| crystal | symmetry | system | functional | computed band gap E$_{g}$ [eV] | experiment |
|---|---|---|---|---|---|
| ordered Cd$_{0.25}$Zn$_{0.75}$S$_{0.75}$Se$_{0.25}$ | Cm | lattice fixed to that of MgZn$_{3}$S$_{3}$Se | GW (G0W0@HSE06) | 3.22 | - |
| CI$_{4}$ | I$\bar{4}$2m | - | r2SCAN+D3(BJ) | 1.10 | - |
| ordered Hf$_{0.75}$Zr$_{0.25}$Se$_{0.75}$Te$_{1.25}$ | P3m1 | pressurized to 2 GPa | rev-vdW-DF2 | 0.00 | - |
| Ca$_{2}$LaInS$_{4}$ | P2/m | -1.2% equibiaxial strain in (001) | DFT-HSE06 | 0.36 | - |
| CSe$_{2}$ | R$\bar{3}$c | - | r2SCAN+rVV10 | 2.73 | - |
| Y$_{5}$Ga$_{3}$N$_{8}$ | C222 | - | DFT-r2SCAN | 1.48 | - |
| Mn$_{3}$P | I$\bar{4}$ | uniaxial [001] strain of +0.8% | DFT-r2SCAN | 0.00 | unstrained Mn3P (I-4): band gap 0 eV (a metal, no gap) |
| BeCu$_{2}$GeSe$_{4}$ | I$\bar{4}$ | - | ωB97X | 5.92 | - |
| CoAgAl$_{2}$ | Fm$\bar{3}$m | pressurized to 7.5 GPa | SCAN | 0.00 | - |
| B4NP2Sb | Pm | - | DFT-PBEsol | 0.00 | - |
| YNi$_{4}$B | P6/mmm | +0.5% equibiaxial strain in (0001) | DFT-r2SCAN | 0.00 | unstrained YNi4B (P6/mmm): band gap 0 eV (a metal, no gap) |
| BaZrO$_{3}$ | P2$_{1}$/m | lattice fixed to that of BaTiO$_{3}$ | DFT-HSE06 | 4.69 | unstrained BaZrO3 (perovskite, Pm-3m): band gap 5.0 eV (powder, optical spectroscopy) |
| In$_{2}$GaSe$_{2}$S | P3m1 | - | r2SCAN0 | 2.18 | - |
| beta-CuGaO$_{2}$ | - | uniaxial [001] strain of -2.4% | CAM-B3LYP | 4.51 | CuGaO2 (Pna21): optical gap 1.47 eV (at an unstated temperature, by diffuse reflectance, on a powder) |
| HfSnPt$_{2}$Se$_{8}$ | P2/m | -0.75% equibiaxial strain in (001) | DFT-HSE06 | 0.93 | - |
| SnTe$_{3}$ | P4/mmm | - | DFT-HSE06 | 0.00 | - |
| BaCdPt | P4/nmm | +2.4% biaxial strain in the (001) plane | AM05 | 0.00 | - |
| MnFePdNi | Pmmm | - | DFT (LDA) | 0.00 | - |
| Te | P3121 | +3.6% shear strain between [11-20] and [1-100] | r2SCAN+D3(BJ) | 0.28 | unstrained Te (P3121): band gap 0.32 eV (298 K) |
| Zn$_{2}$CdS$_{3}$ | Cmc2$_{1}$ | - | HSE06@PBE | 2.83 | - |
| HI | Pnma | - | HSE06+D3 | 4.91 | - |
| HgI | P6$_{3}$mc | pressurized to 0.5 GPa | r2SCAN+D4 | 0.00 | HgI (I4/mmm): band gap 2.37 eV (at 300 K, by optical absorption, on a single crystal) |
| beta′-TaRu | - | +1% equibiaxial strain in (100) | TM | 0.00 | - |
| rock salt ZnO | Fm$\bar{3}$m | uniaxial [111] strain of -0.5% | DFT-HSE06 | 2.72 | unstrained ZnO (phase not stated): band gap 3.4 eV (Zn-excess phosphor) |